NaSr2CrF8 (P21/c): theory against experiment

Volume: calculated: r2SCAN+U 13.82 Å³/atom | experiment: 13.91 Å³/atom (diffraction)